DFT results

Calculations on MgSn₂S₃ (Immm) with r2SCAN yield a mean atomic volume of 22.5 Å3/atom. Calculations on CdSnTeO₆ (P312) with MS0 yield a mean atomic volume of 13.1 Å3/atom. Calculations on Au2ZnGeTe2Se2 (P1) with vdW-DF-C09 yield a mean atomic volume of 25.5 Å3/atom. With PBEsol, we obtain for InAl₃P₃Sb (Pmm2) ((001)-plane biaxial strain: +1.5%) a mean atomic volume of 23.9 Å3/atom. With r²SCAN+SOC, we obtain for HfPt (P4/nmm) a mean atomic volume of 18.8 Å3/atom. As measured, HfPt (Pm-3m) has a volume of 16.85 Å³/atom (diffraction). With HSEsol, we obtain for Ga₃N₂As (P3m1) ((101̄0)-plane biaxial strain: +1%) a mean atomic volume of 14.5 Å3/atom. With PBEsol, we obtain for CdSe (Fm-3m) (-1.2% biaxial strain in the (110) plane) a mean atomic volume of 22.0 Å3/atom. Measurements on unstrained CdSe (P63mc) find a volume of 28.05 Å³/atom (diffraction). Calculations on LaAuZn₃ (I4mm) with vdW-DF2 yield a mean atomic volume of 22.8 Å3/atom. Calculations on Sr₆AsN (C2/m) (-3% [100] uniaxial strain) with LDA yield a mean atomic volume of 34.8 Å3/atom. With PBEsol, we obtain for Co4Ga3Ge (P4/mmm) a mean atomic volume of 11.6 Å3/atom. Calculations on Mg₂NiO₃ (P3̄m1) with HSE06 yield a mean atomic volume of 9.2 Å3/atom. With SevenNet-l3i5 (machine-learned potential), we obtain for Zn₅Ag₃Al₄ (Cm) a mean atomic volume of 16.4 Å3/atom.